Ga5N4As (Imm2) by r2SCAN meta-GGA → formation energy -0.41 eV/atom
Si4CGe3 (Amm2), under 9 GPa pressure by DFT-LDA → density of states within about 0.2 eV of the Fermi level 0.076 states/eV per atom
Cu3TlO2 (P2) by N12 → volume 16.2 Å³/atom
CaZn2Al2 (P4/mmm) by optPBE-vdW → volume 19.6 Å³/atom
epsilon-tantalum nitride (P-62m) by r2SCAN meta-GGA → volume 11.4 Å³/atom [observed: volume 11.34 Å³/atom (diffraction)]
RuCu2Ti (F-43m) by r2SCAN meta-GGA (remark: without LO-TO splitting) → highest zone-center phonon 236 cm-1
V3Ru (Pm-3n) by PET-OMAD-S (machine-learned potential) → formation energy -0.27 eV/atom
Bi3S3O2 (I4/mmm), +1.6% (001) biaxial strain by PET-OMat-S+D3(BJ) (machine-learned potential) (remark: without LO-TO splitting) → highest zone-center phonon 518 cm-1
Al5InP6 (C222) by PET-OMat-S+D3(BJ) (machine-learned potential) → formation energy -0.51 eV/atom
YNb2Ge2 (I4/mmm) by HSE06 hybrid DFT → formation energy -0.74 eV/atom
ZrTeHCl (R3m) by r2SCAN meta-GGA (remark: doubtful: it includes the strain energy of another functional's geometry) → formation energy -1.26 eV/atom
PbSnSe2 (P4/mmm) by SCAN → volume 28.2 Å³/atom
inverse Heusler NiFe2Si by HSE06 hybrid DFT → density of states within about 0.2 eV of the Fermi level 0.118 states/eV per atom, spin polarisation near the Fermi level 98.51 %, largest spin moment on one atom 3.244 μB
Al2Ga2P3N (P3m1) by DFT (PBEsol) (remark: without LO-TO splitting) → highest zone-center phonon 681 cm-1
In4SbBi3 (P-43m) by DFT (PBEsol) → lowest optical phonon at the zone centre (negative if imaginary) 21.61 cm⁻¹
AgLaO2 (P6_3/mmc) by HSE06 hybrid DFT → formation energy -2.33 eV/atom
4H-Ag (P63/mmc), +2% biaxial strain in the (0001) plane by optB88-vdW → volume 18.0 Å³/atom [observed: unstrained Ag (P63/mmc): volume 18.04 Å³/atom (diffraction)]
Hf3TaRh2 (P4/mmm) by DFT (PBEsol) → lattice constant a 3.261 Å, lattice constant c 9.959 Å, density 14.46 g/cm³, mean distance to the nearest neighbour 2.818 Å
Ga6N2Sb3As (P1) by DFT (PBEsol) → density 5.940 g/cm³, mean distance to the nearest neighbour 2.180 Å, lattice constant a 6.678 Å, lattice constant b 6.686 Å, lattice constant c 6.752 Å, mean distance from As to its 4 nearest neighbours 2.477 Å
Al2Ag2Se3Te (C2) by r2SCAN meta-GGA → static dielectric constant 8.8
TiHf2SiC4 (P3m1) by r2SCAN meta-GGA → volume 13.8 Å³/atom
ordered W0.75Mo0.25 (P4/nmm), keeping the Ta3Mo lattice by DFT-LDA (remark: doubtful) → density of states within about 0.2 eV of the Fermi level 0.499 states/eV per atom
NiO2F2 (P-1) by r2SCAN+rVV10 → calculated smallest direct gap 1.065 eV
Zr3In2Si (P4/mmm) by HSEsol → density of states within about 0.2 eV of the Fermi level 0.456 states/eV per atom